{"compound": "anti-bixbyite trimagnesium dinitride", "system": "manganese-on-magnesium substitution (Mn(Mg)), sublattice concentration 1/24", "method": "r2SCAN+rVV10", "theoretical widest band gap in the vicinity of the Fermi level [eV]": 1.166, "theoretical energy of the lowest unoccupied state relative to the highest occupied state [eV]": 1.166, "measured": "undoped Mg3N2 (anti-bixbyite, Ia-3): band gap = 2.8 eV"}
{"compound": "Cs2RbInI4", "space_group": "P2/m", "system": "sulfur-on-iodine substitution (S(I)) (next to 3 Cs, 1 In and 2 Rb), sublattice concentration 1/16", "method": "DSH", "remark": "doubtful", "theoretical widest band gap in the vicinity of the Fermi level [eV]": 2.785}
{"compound": "BaCuAsS4", "space_group": "I-4", "system": "selenium-on-sulfur substitution (Se(S)), with 6.25% selenium", "method": "HSE", "theoretical widest band gap in the vicinity of the Fermi level [eV]": 2.372, "theoretical energy of the lowest unoccupied state relative to the highest occupied state [eV]": 2.372}
{"compound": "Cu2CdSnS2Se2", "space_group": "Fmm2", "system": "arsenic-on-selenium substitution (As(Se)), sublattice concentration 1/8", "method": "HSE", "theoretical widest band gap in the vicinity of the Fermi level [eV]": 0.529, "theoretical energy of the lowest unoccupied state relative to the highest occupied state [eV]": 0.000}
{"compound": "MgTlO6I", "space_group": "P312", "system": "neutral thallium interstitial (Tl(i)), 27-atom supercell", "method": "mBJ", "theoretical widest band gap in the vicinity of the Fermi level [eV]": 0.452, "theoretical energy of the lowest unoccupied state relative to the highest occupied state [eV]": 0.000}
{"compound": "KCd2F5", "space_group": "Immm", "method": "PBEsol0", "theoretical widest band gap in the vicinity of the Fermi level [eV]": 6.166, "theoretical energy of the lowest unoccupied state relative to the highest occupied state [eV]": 6.166}
{"compound": "CaGeO3 perovskite", "space_group": "Pnma", "system": "K substituting for Ca, 25% K", "method": "HSE", "theoretical widest band gap in the vicinity of the Fermi level [eV]": 2.419, "theoretical energy of the lowest unoccupied state relative to the highest occupied state [eV]": 0.000, "highest spin moment of any atom [μ_B]": 0.156}
{"compound": "yttrium indate (YInO3)", "space_group": "Pnma", "system": "gallium-on-indium substitution (Ga(In)), with 25% gallium", "method": "DD-r2SCANH", "theoretical widest band gap in the vicinity of the Fermi level [eV]": 5.547, "theoretical energy of the lowest unoccupied state relative to the highest occupied state [eV]": 5.547, "measured": "undoped YInO3 (P63cm): band gap = 3.8 eV (powder, diffuse reflectance edge)"}
{"compound": "BaAgAuSnSe4", "space_group": "C2", "method": "DD-r2SCANH", "theoretical widest band gap in the vicinity of the Fermi level [eV]": 1.450, "theoretical energy of the lowest unoccupied state relative to the highest occupied state [eV]": 1.450}
{"compound": "ScGaAl4N6", "space_group": "P3m1", "method": "TPSS", "theoretical widest band gap in the vicinity of the Fermi level [eV]": 2.757, "theoretical energy of the lowest unoccupied state relative to the highest occupied state [eV]": 2.757}
{"compound": "AlSeI", "space_group": "C2/m", "system": "tellurium-on-iodine substitution (Te(I)), sublattice concentration 1/12", "method": "HSE06+D3(BJ)", "remark": "doubtful", "theoretical widest band gap in the vicinity of the Fermi level [eV]": 1.456}
{"compound": "silver sulphite (Ag2SO3)", "space_group": "P2_1/c", "system": "bismuth-on-sulfur substitution (Bi(S)), sublattice concentration 1/8", "method": "DSH", "theoretical widest band gap in the vicinity of the Fermi level [eV]": 2.785, "theoretical energy of the lowest unoccupied state relative to the highest occupied state [eV]": 1.330, "net μ_spin per cell [μ_B]": 1, "highest spin moment of any atom [μ_B]": 0.251, "measured": "undoped Ag2SO3 (P21/c): optical gap = 3.31 eV (powder, UV-vis diffuse reflectance)"}
{"compound": "Si2CN4", "space_group": "Aea2", "system": "nickel-on-silicon substitution (Ni(Si)), with 12.5% nickel", "method": "PBEsol+U", "theoretical widest band gap in the vicinity of the Fermi level [eV]": 2.276, "theoretical energy of the lowest unoccupied state relative to the highest occupied state [eV]": 0.000}
{"compound": "Cu2ZrSTe2", "space_group": "P-1", "system": "neutral tellurium vacancy (V(Te)) (4-fold site), 24-atom supercell", "method": "HSE", "theoretical widest band gap in the vicinity of the Fermi level [eV]": 0.427, "theoretical energy of the lowest unoccupied state relative to the highest occupied state [eV]": 0.286, "net μ_spin per cell [μ_B]": 2, "highest spin moment of any atom [μ_B]": 0.605}
{"compound": "ordered CdS0.75Te0.25", "space_group": "P-4m2", "method": "HISS", "theoretical widest band gap in the vicinity of the Fermi level [eV]": 1.732, "theoretical energy of the lowest unoccupied state relative to the highest occupied state [eV]": 1.732}
{"compound": "ordered In1.5Ga0.5O3", "space_group": "R-3", "system": "zinc-on-gallium substitution (Zn(Ga)) (site 2 of 2), sublattice concentration 1/4", "method": "BLYP+U", "theoretical widest band gap in the vicinity of the Fermi level [eV]": 0.973, "theoretical energy of the lowest unoccupied state relative to the highest occupied state [eV]": 0.000}
{"compound": "LiSbF6", "space_group": "R-3", "system": "Zn substituting for Li, 1 in 4", "method": "mTASK", "theoretical widest band gap in the vicinity of the Fermi level [eV]": 6.116, "theoretical energy of the lowest unoccupied state relative to the highest occupied state [eV]": 0.000}
{"compound": "orpiment (As2S3)", "space_group": "P21/c", "system": "Br substituting for S (site 1 of 3), 4.17% Br", "method": "r2SCAN+D3(BJ)-ATM", "theoretical widest band gap in the vicinity of the Fermi level [eV]": 1.303, "theoretical energy of the lowest unoccupied state relative to the highest occupied state [eV]": 0.000, "measured": "undoped As2S3 (monoclinic, P21/c): band gap = 2.5 eV"}
{"compound": "Hf2SnS4Se2", "space_group": "P3m1", "system": "neutral sulfur vacancy (V(S)) (site 3 of 4), 36-atom supercell", "method": "HSE06+D3(BJ)", "theoretical widest band gap in the vicinity of the Fermi level [eV]": 1.038, "theoretical energy of the lowest unoccupied state relative to the highest occupied state [eV]": 1.038}
{"compound": "KAlS2", "space_group": "C2", "system": "zinc-on-aluminum substitution (Zn(Al)) (site 2 of 2), sublattice concentration 1/8", "method": "DD-RSH-CAM", "theoretical widest band gap in the vicinity of the Fermi level [eV]": 3.567, "net μ_spin per cell [μ_B]": 1, "highest spin moment of any atom [μ_B]": 0.284}
{"compound": "ordered CdS0.25Se0.5Te0.25", "space_group": "Amm2", "system": "neutral selenium vacancy (V(Se)), 32-atom supercell", "method": "r2SCANh", "theoretical widest band gap in the vicinity of the Fermi level [eV]": 1.641, "theoretical energy of the lowest unoccupied state relative to the highest occupied state [eV]": 1.641}
{"compound": "PbSn3S4", "space_group": "Pm", "system": "neutral lead interstitial (Pb(i)), 32-atom supercell", "method": "HSE", "theoretical widest band gap in the vicinity of the Fermi level [eV]": 0.915, "theoretical energy of the lowest unoccupied state relative to the highest occupied state [eV]": 0.000}
{"compound": "InAl5N3As3", "space_group": "Cm", "method": "HSE", "theoretical widest band gap in the vicinity of the Fermi level [eV]": 0.423, "theoretical energy of the lowest unoccupied state relative to the highest occupied state [eV]": 0.423}
{"compound": "Ga8P5Sb3", "space_group": "R3", "system": "neutral P-on-Sb antisite, 32-atom cell", "method": "r2SCAN0", "theoretical widest band gap in the vicinity of the Fermi level [eV]": 0.954, "theoretical energy of the lowest unoccupied state relative to the highest occupied state [eV]": 0.954}
{"compound": "SrTiF5", "space_group": "C2/c", "system": "lead-on-titanium substitution (Pb(Ti)), sublattice concentration 1/4", "method": "r2SCANh", "theoretical widest band gap in the vicinity of the Fermi level [eV]": 2.107, "theoretical energy of the lowest unoccupied state relative to the highest occupied state [eV]": 0.262, "net μ_spin per cell [μ_B]": 2, "highest spin moment of any atom [μ_B]": 0.767}
{"compound": "FeGe5N6O3", "space_group": "P1", "system": "close pair", "method": "PBE0", "remark": "doubtful", "theoretical widest band gap in the vicinity of the Fermi level [eV]": 1.860}
{"compound": "zirconium(IV) sulfide (ZrS2)", "system": "isolated sheet", "method": "HISS", "theoretical widest band gap in the vicinity of the Fermi level [eV]": 2.502, "theoretical energy of the lowest unoccupied state relative to the highest occupied state [eV]": 2.502}
{"compound": "PbZr3O7", "space_group": "P2_1/m", "system": "phosphorus-on-oxygen substitution (P(O)) (site 6 of 7), sublattice concentration 1/28", "method": "DD-RSH-CAM", "remark": "doubtful", "theoretical widest band gap in the vicinity of the Fermi level [eV]": 2.599}
{"compound": "Cu2ZnSnO4", "space_group": "C2/m", "system": "neutral Zn vacancy, 32-atom cell", "method": "HSE", "theoretical widest band gap in the vicinity of the Fermi level [eV]": 0.957, "theoretical energy of the lowest unoccupied state relative to the highest occupied state [eV]": 0.000, "net μ_spin per cell [μ_B]": 2, "highest spin moment of any atom [μ_B]": 0.357}
{"compound": "chalcopyrite zinc silicon diphosphide", "space_group": "I-42d", "method": "HSEsol", "theoretical widest band gap in the vicinity of the Fermi level [eV]": 1.872, "theoretical energy of the lowest unoccupied state relative to the highest occupied state [eV]": 1.872, "measured": "band gap = 2.17 eV (chalcopyrite)"}
{"compound": "CuZnP2O7", "space_group": "C2", "system": "As substituting for O (site 1 of 4), 1 in 28", "method": "HSEsol", "theoretical widest band gap in the vicinity of the Fermi level [eV]": 1.950, "theoretical energy of the lowest unoccupied state relative to the highest occupied state [eV]": 1.826, "net μ_spin per cell [μ_B]": 3, "highest spin moment of any atom [μ_B]": 0.799}
{"compound": "Ba2Se3", "space_group": "Cmc2_1", "system": "cesium-on-barium substitution (Cs(Ba)), sublattice concentration 1/12", "method": "r2SCANh", "theoretical widest band gap in the vicinity of the Fermi level [eV]": 1.221, "theoretical energy of the lowest unoccupied state relative to the highest occupied state [eV]": 0.512, "net μ_spin per cell [μ_B]": 1, "highest spin moment of any atom [μ_B]": 0.203}